cubic perovskite barium zirconate, under biaxial strain of +1.5% in the (001) plane by HSE06 hybrid DFT => calculated bandgap 4.47 eV; vs observed: unstrained BaZrO3 (Pm-3m): band gap = 5.1 eV (powder, UV-vis diffuse reflectance)